{"compound": "Hf3O8Zr", "space_group": "P1", "system": "P1 ordered phase, 50% dissimilar pairs", "method": "PBEsol", "cell volume per atom [Å³/atom]": 11}
{"compound": "nickelous oxide", "space_group": "R-3m", "method": "rigid-ion Morse (force field)", "cell volume per atom [Å³/atom]": 9, "expt.": "NiO (Fm-3m): volume = 9.08 Å³/atom (diffraction)"}
{"compound": "arsenic", "space_group": "Pm-3m", "method": "r²SCAN", "cell volume per atom [Å³/atom]": 20, "expt.": "As (R-3m): volume = 21.30 Å³/atom (4 K, diffraction)"}
{"compound": "gallium mononitride", "method": "r²SCAN", "cell volume per atom [Å³/atom]": 11, "expt.": "volume = 11.52 Å³/atom (diffraction)"}
{"compound": "Co3PtSi4", "space_group": "R3", "method": "PBE", "cell volume per atom [Å³/atom]": 12}
{"compound": "C5Si4Zr", "space_group": "P3m1", "method": "PET-OMat-S (machine-learned potential)", "cell volume per atom [Å³/atom]": 12}
{"compound": "Al4GaN6Sc", "space_group": "Cm", "method": "PBEsol", "cell volume per atom [Å³/atom]": 11}
{"compound": "V3MoO6", "space_group": "R3", "system": "+1.6% biaxial strain in the (0001) plane", "method": "PET-OMat-S (machine-learned potential)", "cell volume per atom [Å³/atom]": 11}